First-principles data

compound; space group; system; method; remark; highest zone-center phonon [cm-1]; observed
TaTi₂SiC₄; P3m1, no. 156; -; PET-OMat-S (machine-learned potential); without LO-TO splitting; 765; -
RhSn2; Fm-3m; -; WC; without LO-TO splitting; 161; -
SiSe₂; P3̄m1, no. 164; -; r2SCAN+D3(BJ); without LO-TO splitting; 474; SiSe2 (bulk chain structure of edge-sharing tetrahedra, Ibam): highest zone-centre phonon = 515 cm⁻¹ (Raman)
N₃Cl; Cmc2₁, no. 36; -; LDA; without LO-TO splitting; 2261; -
CaPtPb₂O₆; Cmmm, no. 65; at 5 GPa; PET-OMat-S (machine-learned potential); without LO-TO splitting; 613; -
monoclinic SiAs; C2/m, no. 12; at 6 GPa; PET-OMat-S+D3(BJ) (machine-learned potential); without LO-TO splitting; 527; -
Rb₂CaMgF₆; Fm3̄m, no. 225; at 3 GPa; r²SCAN; without LO-TO splitting; 510; -
Sr₂SnPbSi; Pm, no. 6; +1.2% biaxial strain in the (010) plane; PBEsol; without LO-TO splitting; 276; -
ilmenite-type CaSnO₃; -; -2% uniaxial strain along [11-20]; HSE06; without LO-TO splitting; 638; -
TlInMo2O8; P-3m1; -; PBEsol; without LO-TO splitting; 963; -
TaPt; Pmma; -1% uniaxial strain along [001]; MACE-MPA-0 (machine-learned potential); without LO-TO splitting; 148; -
alpha-WSnO₄; -; +1.5% biaxial strain in the (100) plane; HSE06; "doubtful: the cell may not be fully relaxed; without LO-TO splitting"; 998; unstrained WSnO4 (Pnna): highest zone-centre phonon = 778 cm⁻¹ (powder, micro-Raman spectroscopy)
Mg₂SnO₄; Cmc2₁, no. 36; at 5 GPa; r2SCAN+D3(BJ); without LO-TO splitting; 736; -
ordered Mg₀.₇₅Hg₀.₂₅S₀.₇₅Te₀.₂₅; Pmm2, no. 25; -; r²SCAN; without LO-TO splitting; 354; -
Nb2Ti2C3; R3m; -; PBEsol; without LO-TO splitting; 661; -
Hf₂WTiSi₄; Pmm2, no. 25; -; PBEsol; without LO-TO splitting; 400; -
Rh₃PtAl₄; Pmmm, no. 47; at 6 GPa; HSE12; without LO-TO splitting; 356; -
t-HfO₂; -; +1.2% biaxial strain in the (100) plane; r²SCAN; without LO-TO splitting; 675; unstrained HfO2 (monoclinic, P21/c): highest zone-centre phonon = 774 cm⁻¹ (highest Raman-active mode, Raman spectroscopy)
BiSI; P3m1, no. 156; -; rVV10; without LO-TO splitting; 226; BiSI (Pnma): highest zone-centre phonon = 284 cm⁻¹ (film, Raman)
TlCdFI₂; P2₁/m, no. 11; -; r2SCAN+rVV10; "doubtful: it relaxed to a cell whose proportions differ from the given one's by over 8%; without LO-TO splitting"; 309; -
MgCd3STe3; Amm2; on the lattice of MgZn3STe3; PBEsol; without LO-TO splitting; 352; -
Cs2HgClBr3; Immm; +1% biaxial strain in the (100) plane; r²SCAN; without LO-TO splitting; 184; -
Sc₄Zn₃Al; R3̄m, no. 166; -; PBEsol; without LO-TO splitting; 298; -
Pb₅GeTe₆; C2/m, no. 12; -; GFN1-xTB (tight binding); without LO-TO splitting; 158; -